| Formula | Space group | Case | Functional | net magnetization [μB per atom] | observed |
|---|---|---|---|---|---|
| KMnTe2 | I-4m2 | - | HSE | 1.0 | - |
| CoV(1 1 0) | Pm-3m | 12.1 Å film | N12 | 0.6 | - |
| SrCaNi4F12 | C2/m | - | GGA-PBEsol | 0.4 | - |
| Ce4N2Se3(0 1 0) | C2/c | 9.9 Å film | GGA-PBEsol | 0.4 | - |
| Fe2HfF8(1 1 0) | I-42m | 10.4 Å film | r2SCAN+rVV10 | 0.7 | - |
| ZrMnPt2 | - | (100)-oriented slab, about 8 Å thick, with Fe for the outermost Mn | HSE | 1.0 | - |
| Rh8Pt | - | (110)-oriented slab, about 11 Å thick ({100} on the underlying cubic axes), with Co for the outermost Rh | GGA-PBEsol | 0.8 | - |
| Y6MnSn2 | - | (10-10) film, about 14 Å thick (on the ordered crystal's own axes) | GGA-PBEsol | 0.0 | - |
| CePd2Si2(1 0 0) | I4/mmm | 6.2 Å film | PBEsol+SOC | 0.1 | - |
| VPd3 | - | (111)-oriented slab, about 11 Å thick | optB88-vdW | 0.3 | - |
| La2MnNiO6 | P21/c | - | BEEF-vdW | 0.5 | saturation moment per atom = 0.42 μB (polycrystal, magnetization at 5 K) |
| Rh2Ni3(10-11) | R-3m | 8.9 Å film | r²SCAN | 0.8 | - |